First-principles data

Mg6Hf2ZrIn3 (C2/m) (at p = 6 GPa) was studied in DFT-r2SCAN (remark: without LO-TO splitting), where its highest phonon wavenumber at q = 0 (without LO–TO splitting) equals 322 cm-1.
In experiments on unstrained PbS (Fm-3m), the band gap is 0.42 eV (300 K). Within TM, galena (PbS) (+3% strain along [110], no Poisson relaxation) is found to have a theoretical band gap Eg of 0.34 eV.
Within DFT-PBEsol, Ba4TeSeH4 (Cmmm) (remark: doubtful) is found to have a mh* (harmonic average over directions) of 1.760 m_e.
Within DFT (LDA), MgHf2Pd3 (P4/mmm) is found to have a ΔHf of -0.69 eV per atom.
Experiment gives unstrained FeSi2 (P4/mmm) a volume of 12.88 Å³/atom (diffraction). γ-FeSi2 ((111) in-plane biaxial strain of -1%) was studied in DFT (LDA), where its V/N equals 12.3 A^3/atom.
V4N2PAs (P-6m2) was studied in DFT (LDA), where its mean density of states in a window of roughly ±0.2 eV centred on EF equals 0.658 states/eV per atom.
Hf2ScN (P63/mmc) (uniaxially strained by -2.4% along [11-20]) was studied in DFT (LDA), where its mean density of states in a window of roughly ±0.2 eV centred on EF equals 1.059 states/eV per atom.
rhombohedral Bi2Te3 (uniaxially strained by -2.4% along [1-100]) was studied in r²SCAN+D4, where its strain-induced change in total energy equals 3.309 meV/atom and its applied uniaxial stress (σ > 0 for tension) equals -1.223 GPa.